## Zn$_3$MgO$_4$ [Amm2], ε_[010] = -3%, uniaxial
DFT-PBE results
volume per atom: 13 Å^3/atom

## LiAlSn2P4 [I-4]
DFT-PBE results
volume per atom: 23 Å^3/atom

## CoFe$_2$Li$_3$O$_6$ [C2/m]
PBE+U results
volume per atom: 9 Å^3/atom

## TiAg$_2$BaSe$_4$ [I222], (010) plane strained biaxially by -3%
PET-MAD-S 1.6 (machine-learned potential) results
volume per atom: 27 Å^3/atom

## Al$_3$GaO$_6$ [Pm]
DFT-PBEsol results
volume per atom: 14 Å^3/atom

## AlGaNP [P3m1]
DFT (r2SCAN) results
volume per atom: 15 Å^3/atom

## wüstite (FeO), (111) plane strained biaxially by +1.6%
DFT (LDA) results
volume per atom: 9 Å^3/atom
measured: unstrained FeO (Fm-3m): volume = 10.12 Å³/atom (298 K, diffraction)

## CuLi$_2$O$_2$ [C2/c]
DFT-PBEsol results
volume per atom: 10 Å^3/atom
measured: CuLi2O2 (Immm): volume = 9.80 Å³/atom (diffraction)

## Lu2InGaSe6 [P-6m2]
DFT-PBEsol results
volume per atom: 26 Å^3/atom

## K2ZnO2 [#71]
MACE-MPA-0 (machine-learned potential) results
volume per atom: 18 Å^3/atom

## Mn$_3$Cd$_2$MgTe$_6$ [P4/mmm], P = 3 GPa
MACE-MPA-0 (machine-learned potential) results
volume per atom: 25 Å^3/atom

## PbZrSr$_2$O$_6$ [Fm$\bar{3}$m]
MACE-MPA-0 (machine-learned potential) results
volume per atom: 15 Å^3/atom

## Ga$_4$CdMgO$_8$ [F$\bar{4}$3m], ε_[110] = +1%, uniaxial
GFN1-xTB (tight binding) results
volume per atom: 12 Å^3/atom

## TaWCr2P4 [#38], under an applied pressure of 6 GPa
DFT (r2SCAN) results
volume per atom: 13 Å^3/atom

## AlGaP$_2$ [Cm], (001) plane strained biaxially by +1.6%
PET-MAD-S 1.6 (machine-learned potential) results
volume per atom: 21 Å^3/atom

## tetragonal KHF$_2$, ε_[100] = +1.5%, uniaxial
DFT-PBE results
volume per atom: 14 Å^3/atom
measured: unstrained KHF2 (I4/mcm): volume = 13.68 Å³/atom (diffraction)